Computed values

1. SrFe5OsO11 in Pnma, No. 62: r2SCAN+U V/N 11.0 Å³/atom
2. MnSnS2 in P-3m1, No. 164: r2SCAN+rVV10 V/N 20.7 Å³/atom
3. TiTa3C in Pm, No. 6: DFT-r2SCAN V/N 15.2 Å³/atom
4. TlPb2BiSe4 in P4/mmm: r2SCAN+rVV10 V/N 28.4 Å³/atom
5. BiFeO4 in I41md, No. 109: DFT-HSE06 V/N 12.0 Å³/atom
6. Mg4TaN4 in P-1: DFT-r2SCAN V/N 11.7 Å³/atom
7. NaPdZn in P4/nmm: DFT-r2SCAN V/N 21.7 Å³/atom
8. TiCoZnSb2 in P21/m, No. 11: r2SCAN+rVV10 V/N 21.2 Å³/atom
9. FeScSb2O6 in P1, No. 1: r2SCAN+U+rVV10 V/N 14.2 Å³/atom
10. Ca2RuNbO7 in Ima2, No. 46: DFT-r2SCAN V/N 12.6 Å³/atom
11. Pa2CrSi2 in Cmmm, No. 65: DFT-r2SCAN V/N 19.9 Å³/atom
12. Hf3Ni3As4 in I-43d, No. 220: r2SCAN+rVV10 V/N 15.6 Å³/atom
13. V2NiCu in P21/m, No. 11: DFT-r2SCAN V/N 12.1 Å³/atom
14. Cr2W2O9 in Pmmn: DFT-r2SCAN V/N 13.6 Å³/atom
15. BaB3C2N in Amm2, No. 38: DFT-r2SCAN V/N 13.5 Å³/atom
16. Tl4SnS3 in P21/c, No. 14: r2SCAN+rVV10 V/N 27.7 Å³/atom [experiment: Tl4SnS3 (P4/ncc): volume = 27.26 Å³/atom (diffraction)]